First-principles data

With HSE06, we obtain for KGaP2 in P212121 an average volume per atom of 25.2 Å³ per atom. With r2SCAN, we obtain for Al4Mo2O9 in P-3c1 a shear modulus μ of 133 GPa and a Young's modulus (Y) of 337 GPa. With r2SCAN, we obtain for SrLaAlO₄ in Cmcm an average volume per atom of 12.7 Å³ per atom. With optB86b-vdW, we obtain for SrPbSIF in P4/nmm an E_f of -1.99 eV/atom. With r2SCAN, we obtain for CsVO₃ in Pbcm an average volume per atom of 19.4 Å³ per atom. In the lab, it shows a volume of 19.11 Å³/atom (diffraction). Calculations on GdYAl₂O₆ in Pmn2₁ with r2SCAN yield a D_calc of 6.40 g/cm3, an energy relative to competing phases of 2 meV atom⁻¹ and an atomisation energy per atom of 6.84 eV/atom. With r2SCAN+U, we obtain for KMn2(PO4)3 in R-3c a D_calc of 3.29 g/cm3 and an energy relative to competing phases of 8 meV atom⁻¹. With r2SCAN, against HSE06's band edges, we obtain for the H interstitial (Hᵢ) in CuGeSiP₃ in Cm a defect donor level below the conduction band edge of 0.16 eV, a depth of the defect's deepest level from the nearer band edge of 0.16 eV, an acceptor ionization energy ΔEA from the valence band edge of 0.22 eV and a ΔE_form(H_i, q = +1) at the VBM of 1.50 eV. Calculations on Li₂Ca₂MgSn₂Te₆ in R3m with G0W0@r2SCAN (with r2SCAN's spin-orbit coupling added) yield a theoretical min. direct gap (G0W0, incl. SOC) of 1.25 eV and a theoretical difference between the direct and fundamental band gaps (G0W0+SOC) of 0.00 eV. Calculations on ordered Li₂BaGe₀.₈Si₀.₂O₄ in I-4 with r2SCAN yield a D_calc of 4.50 g/cm3, an energy relative to competing phases of 35 meV atom⁻¹ and an atomisation energy per atom of 5.03 eV/atom. Calculations on the (110) surface of Ti2TaOs2Au2 in I4/mmm with r2SCAN yield an E_surf of 1.61 J/m2. Calculations on Sc₃GeS₂ in Immm with r2SCAN yield an E_f of -1.76 eV/atom. With r2SCAN+rVV10, we obtain for Na₂Ge₂Se₅ in Cmcm an average volume per atom of 27.2 Å³ per atom. Experiment gives Na2Ge2Se5 (Cmcm) a volume of 27.66 Å³/atom (diffraction). With r2SCAN, we obtain for the (110) surface of Mg2PdO4 in Imma an E_surf of 1.52 J/m2. Calculations on RhZnSb in Fm-3m with r2SCAN+rVV10 yield a bulk elastic modulus of 101 GPa. With r2SCAN+rVV10, we obtain for the (11-20) surface plane of Ba₅Ru₂O₉I₂ in R-3m an E_surf of 0.86 J/m2. Calculations on the (010) surface of Mg16Sb8N23Cl in P1 with r2SCAN yield an E_surf of 1.03 J/m2. With r2SCAN, we obtain for the (11-20) surface plane of NiCu₂Be₃ in P-3m1 (no spin) a work function Φ of 5.11 eV. With r2SCAN+rVV10, we obtain for MgIn₁₀Se₁₆ in P-4m2 a D_calc of 5.66 g/cm3, an energy relative to competing phases of 6 meV atom⁻¹ and an atomisation energy per atom of 3.38 eV/atom. With PBEsol, we obtain for Sc₄Ge₇Cl in Cmcm an E_f of -0.81 eV/atom. With r2SCAN, we obtain for GaV₄S₈ in F-43m an E_f of -1.14 eV/atom. With r2SCAN, we obtain for CsMgAlH₆ in Imma an average volume per atom of 12.7 Å³ per atom. Calculations on the H interstitial (Hᵢ) in InI in Cmcm with r2SCAN, against HSE06's band edges (remark: relaxed again to a volume 10% larger than its try's) yield a defect donor level below the conduction band edge of 0.68 eV, an acceptor ionization energy ΔEA from the valence band edge of 1.04 eV, a depth of the defect's deepest level from the nearer band edge of 0.68 eV and a ΔE_form(H_i, q = +1) at the VBM of 0.80 eV. Calculations on Na2PtSe2 in Cmc21 with r2SCAN yield an E_f of -0.97 eV/atom.